DFT results

A15 Cr$_3$Pt by PBEsol -> volume per atom 12.3 Å³ per atom [expt.: volume 13.03 Å³/atom (diffraction)]
Ba2Pd2SiGe5 (space group Amm2) by PET-OMat-S (machine-learned potential) -> polycrystalline shear wave velocity 2.214 km s⁻¹, Debye temperature from elastic constants 262.4 K
InHgBi$_2$P$_2$ (space group Pm, no. 6) by PET-OMat-S (machine-learned potential) -> bulk modulus K 31 GPa
Mo$_2$TiC$_3$ (space group I4/mmm, no. 139) by LDA (remark: doubtful: it includes the strain energy of another functional's geometry) -> formation energy from the elements -0.32 eV atom⁻¹